r²SCAN run on Ni₈Si₂P [C2/m], (112) facet, without spin polarization finished: surface energy σ = 2.08 J/m²
r²SCAN run on TlCd₂Pd₅ [I4/mmm] finished: compression modulus = 137 GPa
r2SCAN+rVV10 run on KCuO [I4/mmm] finished: modulus of rigidity = 16 GPa, Young's modulus E = 42 GPa
r²SCAN run on In₂ZnCu₂S₅ [C222₁] finished: high-frequency dielectric constant ε_∞ (r2SCAN) = 7.81
the study of a defect (r2SCAN, against HSE06's band edges) run on BeMgSi₂P₄ [I4̄], Ge_P finished: E_f(defect) at E_F = (E_V + E_C)/2 for the most favorable chemical potentials = 1.39 eV, defect formation energy at mid-gap on the lowest-energy site under the most favorable growth conditions = 1.39 eV
r²SCAN run on tantalum(IV) oxide (TaO₂) [P2₁/c] finished: V/N = 11.7 Å³ per atom; vs experiment: TaO2 (I41/a): volume = 11.31 Å³/atom (diffraction)
r²SCAN run on Ti32Ge4Si28O [P1], no spin finished: E_form = -0.78 eV atom⁻¹
r²SCAN run on Y3Si5 [Fdd2] finished: E_form = -0.72 eV atom⁻¹
r²SCAN run on TaTe4 [P4/mcc], (210) surface finished: electron work function = 4.18 eV
r²SCAN run on TaGaSrO₅ [C2/c] finished: net magnetic moment μ = 0.00 μB per atom
r²SCAN run on PbGd [P4/mmm] finished: E_form = -0.64 eV atom⁻¹
HSE06 run on LuAlB₂O₆ [R3̄] finished: E_form = -3.02 eV atom⁻¹
RPBE run on Ni₆FeTi [P4/mmm], (201) facet finished: oxygen adsorption energy calculated with the RPBE functional = -0.84 eV, ΔE_ads(CO) at the RPBE level = -1.66 eV, DFT-RPBE adsorption energy of atomic oxygen minus that of CO = 0.82 eV
r²SCAN run on Au₆Ca₂Sb [P3̄m1] finished: net magnetic moment μ = 0.00 μB per atom
r²SCAN run on Ruddlesden-Popper Fe₂Sr₃O₆, (101) facet finished: surface energy σ = 0.91 J/m²
HSE06 run on GaSiSe3 [P-31m] finished: calculated band gap = 1.58 eV
HSE06 run on Cd₂Mg₄N [I4₁/amd] finished: calculated band gap = 0.00 eV
r2SCAN+rVV10 run on AlCuTeSe [Cc], (010) facet, atoms: as cut, against: CdTe finished: ionization energy (IE) calculated with a semilocal XC functional = 4.91 eV, electron affinity at the semilocal level = 3.36 eV
r²SCAN run on La3AgN [Pnma] finished: net magnetic moment μ = 0.00 μB per atom
r2SCAN+U run on Mg4Mn5Te3O18 [P-1], (001) surface finished: surface energy σ = 1.01 J/m²
r²SCAN run on MoNb₇Li₂₄O₃₂ [Cm] finished: modulus of rigidity = 64 GPa, Young's modulus E = 159 GPa
HSE06 without dispersion (on r2SCAN+rVV10's structures) run on chromium silicon tritelluride (CrSiTe₃) [R3̄], scheme: MBD-FI, parts: layers finished: HSE06 exfoliation energy without dispersion correction = -0.8 meV/Å²
HSE06 run on TaCr₃Cu₂S₈ [R3̄m] finished: calculated band gap = 0.51 eV
r2SCAN+rVV10 run on SnPbO₂ [Pmmn], (001) facet finished: surface energy σ = 0.21 J/m²
r²SCAN run on Ti2TaC3 [Pnma] finished: E_form = -0.95 eV atom⁻¹
r²SCAN run on InAu₂Ho₂ [P4/mbm] finished: E_form = -0.94 eV atom⁻¹
PBEsol run on V7Sn [I4/mmm] finished: net magnetic moment μ = 0.00 μB per atom
r2SCAN+rVV10 run on IrNiMg [Imma], (013) facet finished: electron work function = 4.37 eV
r²SCAN run on CaPd2Au3 [P6/mmm], (10-10) surface finished: surface energy σ = 1.11 J/m²
r2SCAN+rVV10 run on AuLa₄Cl₃ [I4/mmm] finished: compression modulus = 64 GPa
r²SCAN run on tetraindium tritelluride (In₄Te₃) [Pnnm] finished: density ρ = 6.02 g/cc, energy relative to competing phases = 13 meV/atom, E_coh = 2.74 eV atom⁻¹
the study of adsorption in HSE06+D4 (starting from r2SCAN+rVV10's structures) run on BeHg₃S₄ [I4̄2m], (001) facet finished: energy change on hydrogen adsorption using the HSE06 hybrid functional with Grimme's D4 dispersion = 0.75 eV